Calculated properties

Sr2RuAlO6 in #225, ε_biax = +1.5% in the (001) plane, all other strains zero; DFT-r2SCAN (remark: not the ground state); lowest optical phonon at the zone centre (negative if imaginary) -37.32 cm⁻¹
La3CuN in P4/mmm; DFT (LDA); energy of formation -0.69 eV per atom
Ca2ZrSnN4 in #10, at p = 6 GPa; DFT-r2SCAN; calculated smallest direct gap 1.561 eV
SrPdSn3 in #42; PET-MAD-S 1.6 (machine-learned potential); volume 26.4 Å³ per atom [measured: SrPdSn3 (I4mm): volume 25.77 Å³/atom (diffraction)]
V3Mo3Al2C4 in P3m1; MS1; density of states within about 0.4 eV of the Fermi level 0.603 states/eV per atom
lanthanum orthoniobate in #88, (001)-plane biaxial strain: -0.8%; DFT-HSE06; calculated smallest direct gap 5.982 eV; energy relative to the unstrained cell 1.447 meV/atom; mean in-plane stress, positive in tension -2.077 GPa [measured: LaNbO4 (C2/c): optical gap 4.35 eV (from a fit that allows for excitons, at an unstated temperature, by diffuse reflectance, on a powder)]
ordered AlP0.8As0.2 in #119; DFT-PBEsol; long-wavelength refractive index (mean over directions) 2.925
V3Mn6AlGa2 in #71; DFT-r2SCAN (remark: doubtful); density 6.475 g/cm³; mean distance to the nearest neighbour 2.619 Å; lattice constant a 4.278 Å; lattice constant b 6.061 Å; lattice constant c 12.84 Å; mean distance from Ga to its 8 nearest neighbours 2.622 Å
Pb3Ge5 in Amm2; DFT-r2SCAN (remark: without LO-TO splitting); top optical phonon 229 cm⁻¹
YCoSi2 in #63; DFT-HSE06; density of states within about 0.2 eV of the Fermi level 0.178 states/eV per atom
Cd4PbS4Se in #160; r²SCAN+SOC (remark: doubtful: it includes the strain energy of another functional's geometry); energy of formation -0.70 eV per atom
dinickel silicide in #225; LAK; energy of formation -0.28 eV per atom [measured: Ni2Si (δ, orthorhombic, Pnma): formation enthalpy -33.6 kcal/mol]